Simulation summary

According to PBE, trigonal YGa3N4 (yttrium gallium nitride) (P3m1) has a formation energy of -0.56 eV per atom.

At the rev-vdW-DF2 level, AlB2-type YB2 (P6/mmm) shows a formation energy of -0.64 eV per atom.

According to LDA, orthorhombic ReNiP (rhenium nickel phosphide) (Pnma) has a formation energy of -0.35 eV per atom.

At the SevenNet-l3i5 (machine-learned potential) level, tetragonal TiTaNbN3 (titanium tantalum niobium nitride) (I4mm) shows a formation energy of -1.22 eV per atom.

According to PET-OMat-S (machine-learned potential), rhombohedral MgCd3Hg3Te7 (magnesium cadmium mercury telluride) (R3m) has a formation energy of -0.39 eV per atom.

At the PBE level, tetragonal Ti-W-Pt-Al compound TiWPtAl (P4mm) shows a formation energy of -0.45 eV per atom.

According to LAK, tetragonal Hf2 O8 Si1 W1 (I-4m2) has a formation energy of -2.99 eV per atom.

According to LDA, alpha-Si3N4 (P31c) (remark: doubtful: it includes the strain energy of another functional's geometry) has a formation energy of -1.65 eV per atom. In experiments on it, the formation enthalpy is -828.7 kJ/mol (powder, 298.15 K, fluorine combustion calorimetry).